Simulation summary

Compound, Space group, Case, Method, Remark, Result, experiment
Sc8ZrN6, "R-3, rhombohedral", -, r2SCAN meta-GGA, -, lattice constant a 5.575 Å; lattice constant c 23.78 Å, -
AcHBrI, "R3m, rhombohedral", "chlorine-for-bromine substitution, 1/7 substitution", MS-B86bl, doubtful: it includes the strain energy of another functional's geometry, substitution energy -0.38 eV, -
BaSr2Ca3(110) slab, "P4/mmm, tetragonal", 6.5 Å thick film, HSE06 hybrid DFT, "doubtful: the cells may differ in a second way, such as a distortion that only some of them made, so their differences needn't come from the stated change", work function 2.47 eV, -
V5Rh4Pd, "P4/mmm, tetragonal", "nickel-for-rhodium substitution (site 1 of 2), 25% Ni-doped", r2SCAN meta-GGA, -, density of states within about 0.4 eV of the Fermi level 1.040 states/eV per atom, -
rhombohedral BN, -, -, GW (G₀W₀@r2SCAN), -, calculated widest gap near the Fermi level 5.774 eV; calculated gap between filled and empty levels 5.774 eV, "optical gap = 5.95 eV (3-layer polytype, 8 K, micro-photoluminescence)"
In2Ga2P3As(010) slab, "Cm, monoclinic", 10.1 Å thick film, HSE06 hybrid DFT, -, ionization potential 5.65 eV, -
Nb3V3Pt2, R32, "(10-10) surface, 10.1 Å film", r2SCAN meta-GGA, -, work function 4.10 eV, -
BaAu2SnS4, "I222, orthorhombic", -, HISS, -, calculated band gap 2.16 eV, -